Calculated properties

Calculations on VAgF6 (space group R-3) with PET-MAD-S 1.6+D3(BJ) (machine-learned potential) (remark: without LO-TO splitting) yield an ω_max(Γ) of 638 cm^-1.
With r²SCAN, we obtain for CaRbSbCl6 (space group P312) an average electron effective mass of 1.24 m_0.
Calculations on a two-dimensional (2D) nanosheet of yttrium(III) iodide (YI3) (keeping the NpI3 lattice) with HISS yield a calculated band-gap energy of 3.26 eV.
Calculations on Lu2SeO5 (space group Aem2) with HSE06+D3(BJ) yield a ΔHf of -2.66 eV/atom.
Calculations on Ga5N2As2Sb (space group R3m) with PET-OMAD-S (machine-learned potential) (remark: without LO-TO splitting) yield an ω_max(Γ) of 591 cm^-1.
Calculations on Zn17Y2 (space group R-3m) ((0001) in-plane biaxial strain of +1.2%) with r²SCAN yield a volume of 15.8 Å³/atom. When unstrained Zn17Y2 (R-3m) is measured, the volume is 16.07 Å³/atom (diffraction).
Calculations on InGaAs2 (space group Pmm2) with WC yield a mean density of states in a window of roughly ±0.2 eV centred on EF of 0.363 states/eV per atom.
With GGA-PBEsol, we obtain for NiPt4Mn3 (space group Cmmm) (uniaxial strain ε = +2.4% along [100]) a calculated band-gap energy of 0.00 eV.
Calculations on NbLu2NaO6 (space group R3) (R3 ordered phase, 12% dissimilar pairs) with HSE yield a calculated band-gap energy of 2.58 eV.
Calculations on AgBC4PN3 (space group R3m) (under uniaxial strain of +2.4% in the [11-20] direction, other dimensions fixed) with HSE06+BSE yield a ground-state direct-exciton binding energy of 2.945 eV and an EX (lowest bright state) of 3.601 eV.
With MS-B86bl, we obtain for AlPt5 (space group Cmmm) (remark: doubtful: it includes the strain energy of another functional's geometry) a ΔHf of -0.51 eV/atom.
Calculations on Sn3S5Se (space group R3) with HSE yield a calculated band-gap energy of 2.09 eV.
Calculations on InZn2Nb (space group P4/mmm) with PET-MAD-S 1.6 (machine-learned potential) yield a ΔHf of -0.16 eV/atom.
With BLYP, we obtain for δ-Al3Pd2 (applied [0001]–[11-20] shear of +1.12%) a mean density of states in a window of roughly ±0.2 eV centred on EF of 0.231 states/eV per atom.
With PET-MAD-S 1.6 (machine-learned potential), we obtain for IrSbSe (space group P21/c) (remark: without LO-TO splitting) an ω_max(Γ) of 238 cm^-1.
Calculations on BaAl2ZrO6 (space group R-3) with SevenNet-l3i5+D3(BJ) (machine-learned potential) yield a bulk modulus B of 105 GPa.
Calculations on KGaBr6 (space group P1) (-2% uniaxial strain along [001]) with HSE yield a calculated band-gap energy of 3.37 eV.
Calculations on InCuIrTi (space group F-43m) with r²SCAN yield a bulk modulus B of 177 GPa.
With BLYP, we obtain for AlCu9NiCo (space group P3m1) a magnetization M of 0.10 μB per atom.
Calculations on β-silver gallium oxide (applied [001]–[010] shear of +5.4%) with HSE yield an onset of the high-absorption region (α ≥ 10/μm) of 4.332 eV, a reflectance (589 nm) of 12.07 %, a refractive index at 589 nm of 2.059, an extinction coefficient at 589 nm of 0.092, a refractive index at 193 nm of 1.968 and an extinction coefficient at 193 nm of 0.448.
With PET-MAD-S 1.6 (machine-learned potential), we obtain for HfCuN2 (space group I41/amd) a polycrystalline shear modulus in the Voigt-Reuss-Hill approximation of 96.87 GPa, a polycrystalline Young's modulus (Hill) of 250.5 GPa, an elastic constant C11 of 477.0 GPa, an elastic constant C12 of 181.9 GPa, an elastic constant C13 of 140.8 GPa and an elastic constant C33 of 181.7 GPa.
With MS1, we obtain for Sn4CdSe2Te3 (space group R3m) (remark: doubtful: it includes the strain energy of another functional's geometry) a ΔHf of -0.29 eV/atom.
With GGA-PBEsol, we obtain for ZrV2MgO6 (space group R3) (NSP calculation) a total energy referenced to the ferromagnetically initialised calculation of 262.1 meV per V atom.
With MACE-MPA-0 (machine-learned potential), we obtain for ZrYSbO6 (space group P-31c) a volume of 13.7 Å³/atom.